Calculated properties

Task: estimate the optPBE-vdW result for Fe substituting for Ga in TlSe-type InGaTe2 (space group I4/mcm) (1 in 8) (remark: doubtful: the moment doesn't fit the electron count, so bands are partly filled on this k-mesh).
Answer: net magnetic moment of the simulation cell (spin only) 4.781 μB and maximum local spin moment 3.314 μB

Q: What does r2SCAN give for a titanium dopant on a silver site (TiAg) in L12 Pt3Ag (space group Pm-3m) (substituted fraction x = 1/8)?
A: The average DOS within approximately ±0.4 eV of the Fermi level is 0.802 states/eV per atom.

Q: What does r2SCAN give for a silicon dopant on an arsenic site (SiAs) in Hf6MnAs2 (space group P-62m) (substituted fraction x = 1/6)?
A: The average DOS within approximately ±0.4 eV of the Fermi level is 0.628 states/eV per atom, the spin polarisation in the vicinity of the Fermi level is 4.32 %, the net magnetic moment of the simulation cell (spin only) is 8.658 μB and the maximum local spin moment is 2.595 μB.

Q: What does HISS give for the (001) LiGaSi2O6 clinopyroxene surface (space group C2/c) (film thickness 9.9 Å) (remark: doubtful: it includes the strain energy of another functional's geometry)?
A: The γ_surf is 1.52 J/m2.

Q: What does PBEsol give for SrLaIr2Ge4 (space group Amm2) (remark: without LO-TO splitting)?
A: The highest-frequency Γ mode without LO–TO splitting is 253 cm^-1.

Task: estimate the r2SCAN result for the (110) surface of PdAu4Ag4 (space group I4/mmm) (12.2 Å film).
Answer: γ_surf 1.08 J/m2

Task: estimate the r2SCAN result for the (10-10) AgGa3Al surface (space group P63mc) (film thickness 10.2 Å) (remark: doubtful).
Answer: average DOS within approximately ±0.2 eV of the Fermi level 0.324 states/eV per atom

Task: estimate the HSE06 result for the (010) TiV2WN2 surface (space group Imm2) (film thickness 6.3 Å).
Answer: work function 3.75 eV

Task: estimate the MS0 result for LaMoO4 (space group I41/amd) (remark: doubtful: it includes the strain energy of another functional's geometry).
Answer: E_form -2.78 eV per atom

Q: What does PBEsol give for the (100) YZn2Ga2 surface (space group I4/mmm) (film thickness 10.1 Å) (remark: doubtful: the cells may differ in a second way, such as a distortion that only some of them made, so their differences needn't come from the stated change)?
A: The γ_surf is 1.22 J/m2.

Task: estimate the rVV10 result for a neutral vacancy on the tellurium sublattice (VTe) (site 3 of 3) in W2Mo2S5Te3 (space group P3m1) (48-atom supercell, referenced to the pure elements).
Answer: formation enthalpy 1.68 eV

Experimentally, VB (Cmcm) has a volume of 9.43 Å³/atom (diffraction).
Q: What does HSE06 give for vanadium monoboride (space group I41/amd)?
A: The volume is 8.8 Å³ per atom.

Task: estimate the MS-PBEl result for an aluminum dopant on a zinc site (AlZn) (site 2 of 2) in PtCu3Zn4 (space group Pmma) (substituted fraction x = 1/16).
Answer: average DOS within approximately ±0.4 eV of the Fermi level 0.291 states/eV per atom

Q: What does HSE06 give for NbPtAg3Pd (space group Pm)?
A: The average DOS within approximately ±0.4 eV of the Fermi level is 0.492 states/eV per atom and the formation energy referenced to the Cmmm phases of NbPtPd4 and NbPtAg4 is -23.36 meV atom⁻¹.

Q: What does mTASK give for a (001) film of ScZrBi (about 8 Å thick (on the ordered crystal's own axes), with Li for the outermost Sc)?
A: The theoretical electronic band gap is 0.00 eV.

Q: What does HSE06 give for a (001)-cut slab of Pt5Ni4 (~8 Å slab cut parallel to {210} of the cubic parent structure, with Ir occupying the outermost Ni sites) (remark: doubtful)?
A: The work function is 5.24 eV.